tetragonal Au1 Pt2 Sc1 (P4/mmm, tetragonal) / LAK / mean atomic volume: 17.1 Å3/atom
MgSc2Fe (P4/mmm), +1% biaxial strain in the (001) plane / DFT (LDA) / mean atomic volume: 18.4 Å3/atom
FeB (Cmcm), +1% uniaxial strain along [010] / TPSS (remark: doubtful) / mean atomic volume: 7.9 Å3/atom; vs measured: unstrained FeB (Pnma): volume = 8.23 Å³/atom (300 K, diffraction)
trigonal Co1 Ru7 W2 (P3m1, trigonal) / DFT-r2SCAN (remark: doubtful) / mean atomic volume: 13.8 Å3/atom
rhombohedral B2 Ca1 S6 Y1 (R-3, rhombohedral), under 2 GPa / DFT-PBEsol / mean atomic volume: 21.3 Å3/atom
trigonal Se10 Sn2 Ti1 Zr2 (P3m1, trigonal) / rev-vdW-DF2 / mean atomic volume: 25.1 Å3/atom
orthorhombic Au1 Ni2 Sn1 (Ama2, orthorhombic), under 4 GPa / DFT-HSE06 / mean atomic volume: 14.3 Å3/atom
tetragonal Co1 F6 Hg1 Mn1 (P4_2nm, tetragonal) / PBE+U / mean atomic volume: 14.4 Å3/atom
tetragonal Mo7 Ni1 (P4/mmm, tetragonal) / DFT-PBEsol / mean atomic volume: 14.8 Å3/atom
trigonal Al1 As3 In2 (P-3m1, trigonal) / DFT-r2SCAN / mean atomic volume: 21.3 Å3/atom
MnWP2 (P63/mmc) / DFT (LDA) / mean atomic volume: 12.9 Å3/atom
monoclinic C5H8N4O4 (Cc, monoclinic) / rVV10 / mean atomic volume: 9.1 Å3/atom; vs measured: volume = 9.56 Å³/atom (293 K, diffraction)
In3AlP3As (P3m1), -1.5% biaxial strain in the (0001) plane / DFT-HSE06 / mean atomic volume: 24.4 Å3/atom
hexagonal Ga1 Pd1 Zr1 (P6_3/mmc, hexagonal) / HISS+SOC / mean atomic volume: 17.0 Å3/atom
monoclinic C6H14N2 (P2_1/c, monoclinic), +2.25% biaxial strain parallel to (001) / HSE06+D3 / mean atomic volume: 7.8 Å3/atom; vs measured: unstrained C6H14N2 (P21/c): volume = 8.56 Å³/atom (170 K, diffraction)
tetragonal Cs2 I5 Sc1 (P4/mmm, tetragonal), uniaxial strain ε = +1.5% along [001] / MS-PBEl / mean atomic volume: 56.8 Å3/atom
tetragonal N2 Sr1 Zr1 (I-42d, tetragonal), under 1.5 GPa / DFT-PBEsol / mean atomic volume: 17.0 Å3/atom
orthorhombic Cd2 Hg3 S2 Te3 (Imm2, orthorhombic), under 6 GPa / DFT-PBEsol / mean atomic volume: 22.6 Å3/atom
cubic vanadium monoxide (F-43m, cubic) / MACE-MPA-0 (machine-learned potential) (remark: not the ground state) / mean atomic volume: 12.4 Å3/atom; vs measured: VO (Fm-3m): volume = 8.57 Å³/atom (diffraction)
monoclinic Cu2 Ge1 Hg1 O1 Te3 (Cm, monoclinic) / DFT-PBEsol / mean atomic volume: 23.5 Å3/atom
tetragonal Hf1 Ir4 Ti1 Zn2 (I-4m2, tetragonal), +0.8% biaxial strain parallel to (001) / PET-OMat-S (machine-learned potential) / mean atomic volume: 15.2 Å3/atom
cubic Np1 Sn3 (Pm-3m, cubic) / DFT-PBEsol / mean atomic volume: 23.9 Å3/atom; vs measured: volume = 24.77 Å³/atom (diffraction)
Ir2NiCuAl2 (P4mm) / DFT-PBEsol / mean atomic volume: 12.6 Å3/atom
monoclinic Ir5 Ni2 Pt3 (Cm, monoclinic), 48% unlike-species pairs, Cm ordering / PET-OMat-S (machine-learned potential) / mean atomic volume: 14.2 Å3/atom
trigonal Pt3 Sn1 Te8 (P-3m1, trigonal), -1% biaxial strain parallel to (0001) / rev-vdW-DF2 / mean atomic volume: 26.2 Å3/atom
orthorhombic Ag2 Ge1 S3 (Cmc2_1, orthorhombic) / PET-MAD-S 1.6 (machine-learned potential) / mean atomic volume: 22.3 Å3/atom; vs measured: volume = 22.06 Å³/atom (diffraction)
CuS2C2O6F6 (P-1), -1.5% uniaxial strain along [010] / SevenNet-0+D3(BJ) (machine-learned potential) / mean atomic volume: 12.6 Å3/atom; vs measured: unstrained CuS2C2O6F6 (P-1): volume = 13.02 Å³/atom (diffraction)
Sn5C4O (Immm) / DFT-r2SCAN / mean atomic volume: 13.9 Å3/atom
triclinic C3H5NTe2 (P-1, triclinic), under 4 GPa / rVV10 / mean atomic volume: 12.3 Å3/atom
orthorhombic Au4 Bi1 In2 Sb1 (Amm2, orthorhombic), uniaxial strain ε = -0.8% along [010] / PET-OMAD-S (machine-learned potential) / mean atomic volume: 21.6 Å3/atom
monoclinic S2 Se1 Sn1 Te1 Zr1 (Cm, monoclinic) / rVV10 / mean atomic volume: 27.4 Å3/atom
orthorhombic Cu3 Ni1 Ru1 (Imm2, orthorhombic) / DFT-r2SCAN / mean atomic volume: 11.7 Å3/atom